Calculated properties

At the optB88-vdW level, Ta2CN [P-6m2, #187] shows a DOS within ~0.4 eV of E_F of 0.489 states/eV per atom.
According to MACE-MPA-0 (machine-learned potential), TiSnSr2O6 [Amm2, #38] has a mean atomic volume of 13.2 Å³/atom.
At the PBE0@PBE level, AlGaIn2N4 [Pm, #6] (ε_biax = +3% in the (010) plane) shows a calculated band gap E_g of 2.05 eV.
At the PET-OMat-S (machine-learned potential) level, Hf3RuN2 [Cc] shows a lowest optical phonon frequency at Γ (imaginary shown as negative) of 87.29 cm⁻¹.
According to DFT (r2SCAN), ZrHf3Ba4S12 [P-1, #2] (uniaxial strain ε = -3% along [001]) has a calculated minimum vertical band gap of 1.491 eV.
According to WC, Fe3Mn [P4/mmm, #123] has a DOS within ~0.2 eV of E_F of 1.022 states/eV per atom, a Fermi velocity averaged over the Fermi surface of 2.499 10⁵ m/s, a spin polarization ratio near the Fermi energy of 42.11 % and a largest local spin magnetic moment μ_spin of 2.280 Bohr magnetons.
At the DFT (PBE) level, SnGaCo2 [P4/mmm, #123] (at 9 gigapascals) shows a mean atomic volume of 13.2 Å³/atom.
According to HSE06@PBE, a nanosheet of ZrNCl (+1.2% in-plane biaxial strain) has a calculated band gap E_g of 3.02 eV.
At the EAM (force field) level, Al6WTi [P4/mmm, #123] (remark: doubtful: it relaxed to a cell whose proportions differ from the given one's by over 8%) shows a mean atomic volume of 16.8 Å³/atom.
At the PBE0@PBE level, MgH2MoO5 [P-1] (+2% uniaxial strain along [001]) shows a calculated minimum vertical band gap of 6.673 eV.
At the DFT (PBEsol) level, Zr2NO [R-3m] shows a DOS within ~0.2 eV of E_F of 0.385 states/eV per atom and a Fermi velocity averaged over the Fermi surface of 7.175 10⁵ m/s.
According to EAM (force field), Cu2Pt [P-3m1, #164] (ε_biax = +1.5% in the (0001) plane, all other strains zero) (remark: without LO-TO splitting) has an ω_max(Γ) of 233 cm⁻¹.
At the PBE+U level, Co2CaGe2O8 [Cc, #9] shows a formation energy per atom of -1.99 eV per atom.
According to DFT-LDA, Cd2Y [P6/mmm, #191] has a calculated band gap E_g of 0.00 eV.
At the SCAN level, AlGaInSb3 [Cm, #8] (remark: doubtful: the gap is so narrow that the bands may be inverted) shows a directionally averaged hole effective mass (harmonic mean) of 0.053 m_0.
According to DFT (PBEsol), Zn4Cd3MgO8 [P3m1, #156] (ε_biax = +1% in the (0001) plane) has a calculated minimum vertical band gap of 0.339 eV.
According to DFT (PBEsol), Ti3SiSe8 [C2/m, #12] (ε_biax = -0.8% in the (100) plane) has a DOS within ~0.4 eV of E_F of 0.354 states/eV per atom, a strain energy E_s of 1.072 meV atom⁻¹ and an average in-plane normal stress (+ tensile, − compressive) of -1.027 GPa.
When AlNi (Pm-3m) is measured, the volume is 11.96 Å³/atom (diffraction). At the DFT (PBE) level, β-AlNi shows a mean atomic volume of 12.1 Å³/atom.
At the DFT (PBEsol) level, Zn5Mg3Se8 [Pm, #6] shows a CBM effective mass of 0.13 m_0.
At the MACE-MPA-0 (machine-learned potential) level, BiSrO2Cl [Cmcm, #63] shows a mean atomic volume of 21.2 Å³/atom.
At the PBE0@PBE level, Ru4Ge3Si [R3, #146] (ε_biax = -1.5% in the (0001) plane) (remark: doubtful: the step to a band edge, which was taken from another method's bands, may not hold here) shows a calculated minimum vertical band gap of 0.841 eV.
At the rSCAN level, TiZrN2 [R-3m, #166] shows a DOS within ~0.2 eV of E_F of 0.393 states/eV per atom and a Fermi velocity averaged over the Fermi surface of 6.744 10⁵ m/s.
According to DFT (PBE), La2FeCoSi2 [P-4m2] has a lowest optical phonon frequency at Γ (imaginary shown as negative) of 96.40 cm⁻¹.
At the MACE-MPA-0 (machine-learned potential) level, TaHfSr2O6 [P4/mmm, #123] shows a G_VRH of 78.34 GPa, a VRH Young's modulus of 202.7 GPa, a C11 of 261.1 GPa, a C12 of 142.4 GPa, a C13 of 85.29 GPa and a C33 of 324.9 GPa.
According to DFT (PBE), Co2NCl [P3m1, #156] (remark: doubtful) has a length of lattice vector a of 3.176 Å, a c lattice constant of 5.978 Å, a ρ of 5.319 g/cm^3 and a mean nearest-neighbour (NN) spacing of 1.948 Å.
At the DFT (r2SCAN) level, AlAgSSe [R3m, #160] shows a mean atomic volume of 23.4 Å³/atom.
According to SevenNet-0 (machine-learned potential), Ga2In3P5 [R3m, #160] (ε_biax = -4.5% in the (0001) plane) has a mean atomic volume of 22.8 Å³/atom.
At the CHGNet 0.3.0+D3(BJ) (machine-learned potential) level, a nanosheet of Ga5InTe6 (+2.4% in-plane biaxial strain) shows a strain energy E_s of 2.648 meV atom⁻¹ and a mean normal membrane stress (tension positive) of 0.485 N/m.
At the DFT (r2SCAN) level, W4Ta3 [C2/m] shows a DOS within ~0.2 eV of E_F of 0.549 states/eV per atom.
At the DFT (PBEsol) level, Te3SeO12 [P4/m] (at 10 GPa) shows a dilatation ΔV/V of -5.949 %.
At the DFT (PBEsol) level, Ga3In2P5 [R3m, #160] (ε_biax = -2.25% in the (0001) plane) shows a directionally averaged hole effective mass (harmonic mean) of 0.205 m_0, a strain energy E_s of 11.87 meV atom⁻¹ and an average in-plane normal stress (+ tensile, − compressive) of -3.901 GPa.
At the PET-OMat-S (machine-learned potential) level, PtK2Br4 [P4/mmm, #123] (ε_biax = +0.8% in the (001) plane) shows a strain energy E_s of 0.341 meV atom⁻¹ and an average in-plane normal stress (+ tensile, − compressive) of 0.184 GPa.